Calculated properties

Formula, Space group, System, Method, Result, observed
BNH3F3, Cm, -, r2SCAN+rVV10, V/N 8.2 Å^3/atom, BNH3F3 (Pbca): volume = 9.33 Å³/atom (diffraction)
Mn2FeIr, P4/mmm, -, DFT-r2SCAN, bulk modulus B0 159 GPa, -
NbAs, Pnma, -, DFT-r2SCAN, bulk modulus B0 145 GPa, "NbAs (tetragonal, I41md): bulk modulus = 179.6 GPa (powder, 300 K, high-pressure XRD)"
GdCo, I4_1/amd, -, DFT-r2SCAN, V/N 21.5 Å^3/atom, -
Sc3Co3SnGe2, P-62m, -, DFT-r2SCAN, bulk modulus B0 115 GPa, -
ZrVTe4, Pnma, -, r2SCAN+rVV10, maximum local moment m_max 2.18 μB; Js 0.15 T; abs((N_↑ − N_↓)/(N_↑ + N_↓)) at EF 15 %; energy change from FM to the most stable non-FM ordering 8 meV per magnetic atom, -
CaCu2MnTc4O12, Immm, -, r2SCAN+U, net magnetic moment μ 0.00 Bohr magnetons per atom, -
Pd3Si, Pnma, no spin, DFT-r2SCAN, V/N 14.5 Å^3/atom, -